Formula, Symmetry, Functional, Remark, Calculated electronic band gap [eV], expt.
Rb2NaCu2Br6 (rubidium sodium copper bromide), "C2/m, no. 12", r²SCAN+U+rVV10, -, 0.00, -
Sr6S5 (strontium sulfide), "C2/m, no. 12", HSE06, -, 0.71, -
AlAsSe3, "C2/m, no. 12", HSE06, -, 1.51, -
intermetallic Co2NiPd6, "Fmmm, no. 69", HSE06, -, 0.00, -
CaZr2IrO8 (calcium zirconium iridium oxide), "Cmmm, no. 65", HSE06, -, 1.71, -
C22H8F14N2O4, P-1, HSE06, -, 2.76, -
ferric orthophosphate (FePO4), "Pbca, no. 61", HSE06, -, 4.26, -
Pb2InBr5 (lead indium bromide), "P21/c, no. 14", HSE06, -, 3.08, -
Ca2Mg2CuP3 (calcium magnesium copper phosphide), "P63/mmc, no. 194", HSE06, -, 1.14, -
Na3Sr2PaSe6 (sodium strontium protactinium selenide), "C2/m, no. 12", HSE06, -, 2.86, -
Tl3AcNp2Te6 (thallium actinium neptunium telluride), "C2/m, no. 12", r²SCAN+rVV10, -, 0.87, -
TiVWAl, F-43m, HSE06, -, 0.00, -
SrIrIO6, "P312, no. 149", HSE06, -, 2.27, -
Gd4O4Se3, "Amm2, no. 38", HSE06, -, 2.06, "Gd4O4Se3 (C2/m): band gap = 1.46 eV (powder, diffuse reflectance)"
CsUOBr4, "C2/m, no. 12", HSE06, -, 3.12, -
K2LiPuBr6 (potassium lithium plutonium bromide), "P21/c, no. 14", r²SCAN+rVV10, -, 1.09, -
ErMoO4Cl, "C2/m, no. 12", HSE06, 4f levels left out, 3.76, -
AuAsSe, P21/c, HSE06, -, 0.39, -
RbNd2CuSeS3, Cmcm, r²SCAN+rVV10, 4f levels left out, 0.89, -
Li4Sr3P4 (lithium strontium phosphide), "Immm, no. 71", HSE06, -, 0.80, -
Ra2Cu(PO4)2, "C2/m, no. 12", HSE06, -, 4.15, -
intermetallic MgPdAuGa, "Pmmm, no. 47", r2SCAN, -, 0.00, -
intermetallic CaIn5, "Immm, no. 71", r2SCAN, -, 0.00, -
Sr2PtP2 (strontium platinum phosphide), "C2/m, no. 12", HSE06, -, 0.00, -
Ta2Ru6C (tantalum ruthenium carbide), "Fm-3m, no. 225", HSE06, -, 0.00, -
AgGa3As2Se2, P-4m2, HSE06, -, 0.95, -
intermetallic PdAu4Zn, "C2/m, no. 12", HSE06, -, 0.00, -
GdAl3C3 (gadolinium aluminum carbide), "P63/mmc, no. 194", HSE06, -, 0.00, -
AgSbSBr2, "Cmcm, no. 63", HSE06, -, 1.13, -
Ca6N2Te3, "R-3c, no. 167", HSE06, -, 2.85, -
La5Ga2, Ibam, r2SCAN, -, 0.00, -
calcium difluoride (CaF2), "Fm-3m, no. 225", HSE06, -, 9.45, band gap = 11.8 eV